Calculated properties

[DFT-r2SCAN] Hf4Nb2Pt6In4SnSb in C2: shear modulus = 51 GPa, E = 137 GPa
[HSE06 with spin-orbit coupling where it matters, averaged at 300 K, over all directions] Zn4GaAlAs2Se4 in P2, carriers: holes: HSE06 mean hole effective mass m_h* = 0.64 m₀
[DFT-r2SCAN] C6 Ca1 Y2 in I4/mmm, tetragonal: ρ = 3.72 g/cm3, energy relative to the most stable decomposition products = 76 meV/atom, cohesive energy of the solid = 6.50 eV per atom, N(E_F) = 0.21 per eV per atom
[r2SCAN+rVV10] Bi2 Pd1 in I4/mmm, tetragonal: volume per atom = 24.6 A^3/atom [observed: volume 24.46 Å³/atom (diffraction)]
[DFT-r2SCAN] Cu6 La1 O24 Ti8 in Pm-3, cubic (remark: the magnetic order is undecided): maximum local moment m_max = 0.64 μ_B, magnetisation μ_0M = 0.03 T, Fermi-level spin polarization magnitude = 100 %, energy of the lowest non-ferromagnetic order relative to the ferromagnetic state = -2 meV per magnetic atom
[DFT-r2SCAN] Ca2 Sn1 Sr1 Te4(100) in I4/mmm, tetragonal: surface energy = 0.28 J m⁻²
[DFT-r2SCAN] Bi1 Rb1 Te2 in R-3m, rhombohedral: ρ = 5.82 g/cm3, energy relative to the most stable decomposition products = -30 meV/atom, cohesive energy of the solid = 2.62 eV per atom
[r2SCAN+rVV10] K2Y2Zr3Pt4Sn3Te4 in I-4m2: magnetic moment per atom = 0.00 μB per atom